PBE run on La3Al (Cmcm) finished: magnetic moment = 0.00 μB per atom
PBE run on CsTl4F5 (I4/mmm) finished: magnetic moment = 0.00 μB per atom
r2SCAN run on Bi2MgHgS5 (C2/m) finished: magnetic moment = 0.00 μB per atom
r2SCAN+U run on LuFe2O4 (P1) finished: magnetic moment = 0.00 μB per atom; vs lab value: LuFe2O4 (R-3m): net moment = 0.414 μB/atom (a saturated moment, from the magnetisation)
r2SCAN+rVV10 run on Cs2CuO2 (Immm) finished: magnetic moment = 0.00 μB per atom
r2SCAN run on Cs2CdPdF6 (Fm-3m) finished: magnetic moment = 0.00 μB per atom
r2SCAN run on Sc3TlC (Pm-3m) finished: magnetic moment = 0.00 μB per atom
r2SCAN run on K2SrWO5 (Cmcm) finished: magnetic moment = 0.00 μB per atom